{"formula": "AgCu2Al", "sg": "F-43m", "xc": "SevenNet-0 (machine-learned potential)", "ΔEf [eV atom⁻¹]": -0.06}
{"formula": "Pb4Zn2Se4TeS", "sg": "Amm2", "xc": "GGA-PBEsol", "ΔEf [eV atom⁻¹]": -0.37}
{"formula": "ScAlO3", "sg": "R3c", "xc": "MS2", "remark": "doubtful: it includes the strain energy of another functional's geometry", "ΔEf [eV atom⁻¹]": -3.46}
{"formula": "Li4Fe3CoSe8", "sg": "R-3m, #166", "xc": "GGA-PBEsol", "ΔEf [eV atom⁻¹]": -0.56}
{"formula": "SrAl2SnO6", "sg": "R32, #155", "xc": "revPBE", "remark": "doubtful: it includes the strain energy of another functional's geometry", "ΔEf [eV atom⁻¹]": -2.20}
{"formula": "CdScGaC2", "sg": "P-4m2, #115", "xc": "SevenNet-0 (machine-learned potential)", "ΔEf [eV atom⁻¹]": 0.66}
{"formula": "ZrTe2", "sg": "P6_3/mmc, #194", "experimental value": "ZrTe2 (P-3m1): formation enthalpy = -294.1 kJ/mol (powder, 298.15 K, fluorine combustion calorimetry)", "xc": "LDA", "ΔEf [eV atom⁻¹]": -0.78}
{"formula": "ordered BiSbS0.5Te2.5", "sg": "Pm, #6", "xc": "LDA", "remark": "doubtful: it includes the strain energy of another functional's geometry", "ΔEf [eV atom⁻¹]": -0.17}
{"formula": "LiFePO4", "sg": "Pnma, #62", "experimental value": "formation enthalpy = -1616 kJ/mol, or -2.393 eV/atom (triphylite, 298 K)", "xc": "GGA-PBEsol", "remark": "not the ground state", "ΔEf [eV atom⁻¹]": -1.99}
{"formula": "ordered CuMnAs0.5Sb0.5", "sg": "P4mm, #99", "xc": "GGA-PBEsol", "ΔEf [eV atom⁻¹]": 0.07}
{"formula": "GeC", "sg": "P6_3/mmc, #194", "xc": "r²SCAN+D3(BJ)", "ΔEf [eV atom⁻¹]": 1.34}
{"formula": "AuCu2Ti", "sg": "F-43m", "xc": "r²SCAN", "remark": "doubtful: it includes the strain energy of another functional's geometry", "ΔEf [eV atom⁻¹]": -0.16}
{"formula": "Ga2AlInAsBi3", "sg": "Cm, #8", "xc": "r²SCAN+SOC", "remark": "doubtful: it includes the strain energy of another functional's geometry", "ΔEf [eV atom⁻¹]": -0.08}
{"formula": "HfAuSiP", "sg": "P4/nmm", "xc": "PET-OMAD-S (machine-learned potential)", "ΔEf [eV atom⁻¹]": -0.52}
{"formula": "PdNi3Ge2Si2", "sg": "Pm, #6", "xc": "r²SCAN", "ΔEf [eV atom⁻¹]": -0.37}
{"formula": "RuMo4", "sg": "I4/mmm, #139", "xc": "MACE-MPA-0 (machine-learned potential)", "ΔEf [eV atom⁻¹]": 0.21}